First-principles data

Compound	Symmetry	Case	measured	Method	Remark	Result
monoclinic AgInO8Te2	C2/m	-	-	HSE06	-	ΔH_f -0.81 eV per atom
tetragonal AsGa4NSb2	I-42m	-	-	HSE06	-	ΔH_f -0.14 eV per atom
orthorhombic Cd3In2S8Zn2	F222	-	-	r2SCAN	-	mean high-frequency relative permittivity 5.492; directionally averaged long-wavelength refractive index 2.344
Ba2Pt2ZnCd	C2/m	-	-	r2SCAN	-	V/N 27.5 Å3/atom
monoclinic CdCu2In2Se5	Cm	-	-	PBEsol	-	arithmetic mean of the Voigt and Reuss shear moduli 20.63 GPa; Young's modulus E in the Hill approximation 55.57 GPa; ν (Hill average) 0.346; longitudinal sound velocity v_l (polycrystalline) 3.901 km/s; polycrystalline shear wave velocity 1.891 km/s; Θ_D (elastic) 216.8 K
SnGe	P-3m1	at 4 GPa	-	WC	-	N(E) within ~0.2 eV of E_F 0.235 states/eV per atom; mean magnitude of the group velocity on the Fermi surface 5.038 10⁵ m/s
beta-tellurium trioxide	-	-	-	PET-MAD-S 1.6+D3(BJ) (machine-learned potential)	-	average lattice thermal conductivity at 300 K 64.15 W/(m K); phonon thermal conductivity κ_ph in the plane normal to c at 300 K 55.09 W/(m K); c-axis phonon thermal conductivity κ_ph at T = 300 K 82.25 W/(m K); mean κ_lat of the monoisotopic crystal at T = 300 K 66.92 W/(m K)
orthorhombic Co2Fe3Zr	Imm2	-	-	LDA	-	ΔH_f -0.18 eV per atom
cubic BaO3Sc	Pm-3m	-	-	vdW-DF-cx	-	V/N 14.4 Å3/atom
chalcopyrite lithium gallium selenide	-	-	-	HISS+SOC	-	B_0 42 GPa
rhombohedral GeIrSr2	R3m	-	-	SevenNet-0 (machine-learned potential)	-	lowest zone-center optical phonon frequency (negative if imaginary) 52.53 1/cm
orthorhombic PdPtSi2TiZr	I212121	-	-	HSE06	-	Γ-point frequency of the computational cell's topmost phonon branch 355.1 1/cm; mixing enthalpy with respect to P-4m2 ZrTiPt2Si2 and P-4m2 ZrTiPd2Si2 0.676 meV/atom
monoclinic Cu2Nb6NiPt3	C2/m	-	-	PET-OMat-S (machine-learned potential)	-	arithmetic mean of the Voigt and Reuss shear moduli 77.66 GPa; Young's modulus E in the Hill approximation 204.7 GPa; Γ-point frequency of the computational cell's topmost phonon branch 251.5 1/cm; mixing enthalpy with respect to P4/mmm Nb2PtNi and P4/mmm Nb2PtCu -0.387 meV/atom; ν (Hill average) 0.318; longitudinal sound velocity v_l (polycrystalline) 4.989 km/s
trigonal As2Li3Y	P-3m1	-	-	r2SCAN	-	lowest zone-center optical phonon frequency (negative if imaginary) 129.8 1/cm
trigonal Cl6CsInPb	P312	-1.6% uniaxial strain along [11-20]	-	HSE06	doubtful: two programs disagree under PBEsol	cell length c 7.569 Å
CrCoPt2	P4/mmm	-	-	r2SCAN	without LO-TO splitting	highest Γ-point phonon frequency 246 1/cm
orthorhombic O8Sn3Ti	Immm	-	-	HSE06	-	Γ-point frequency of the computational cell's topmost phonon branch 786.3 1/cm; mixing enthalpy with respect to P42/mnm SnO2 and P42/mnm TiO2 24.54 meV/atom
tetragonal LaOSbTa	P4/nmm	-	-	r2SCAN	-	ΔH_f -1.88 eV per atom
TaNb2Ti2Mo	Cmmm	-	-	HSE06	-	lowest zone-center optical phonon frequency (negative if imaginary) -93.63 1/cm
tetragonal Br5PRb2	I4mm	-	-	PET-OMat-S (machine-learned potential)	-	V/N 38.2 Å3/atom
monoclinic Pb2Se4SnZn	Pm	-	-	PBEsol	-	theoretical band gap 0.87 eV
MgZn2O3	P3m1	+4.5% biaxial strain in the (0001) plane, other dimensions held	MgZn2O3 (alloy, P63mc): band gap 3.99 eV (film, optical transmission)	CAM-B3LYP	-	theoretical band gap 5.81 eV
zinc-blende ZnS	F-43m	+1% uniaxial strain along [001]	unstrained ZnS (cubic, F-43m): band gap 3.8 eV (single crystal)	PBEsol+U+D3(BJ)-ATM	-	theoretical direct gap E_g,dir 2.347 eV
rhombohedral AlAsCdTe	R3m	-	-	PET-OMAD-S (machine-learned potential)	-	V/N 27.9 Å3/atom